{"formula": "orthopyroxene manganese metagermanate", "xc": "HSEsol", "unit cell dimension a [Å]": 5.434, "unit-cell edge length b [Å]": 19.149, "lattice parameter c [Å]": 9.202, "expt.": "a = 5.437, b = 19.245, c = 9.228 Å (diffraction, on the paper's own axes)"}
{"formula": "chalcopyrite copper gallium ditelluride", "xc": "revTPSS", "volume [Å³ per atom]": 27.1}
{"formula": "elemental sodium (Na)", "sg": "No. 229", "xc": "r²SCAN+rVV10", "shear modulus of a randomly oriented polycrystal [GPa]": 2.97, "isotropic Young's modulus [GPa]": 7.91, "isotropic transverse contraction ratio": 0.332, "elastic stiffness c11 [GPa]": 9.0, "elastic stiffness c12 [GPa]": 7.3, "elastic stiffness c13 [GPa]": 7.3, "expt.": "shear modulus 2.53 GPa, Young's modulus 6.79 GPa (bcc), Poisson's ratio 0.342 (bcc), C11 7.68 GPa (bcc, single crystal, 298 K), C12 6.22 GPa (cubic, single crystal, 299 K)"}
{"formula": "Cu2Y", "sg": "No. 74", "xc": "MS2", "elastic stiffness c33 [GPa]": 128, "elastic stiffness c44 [GPa]": 15.8, "elastic stiffness c66 [GPa]": 14.8}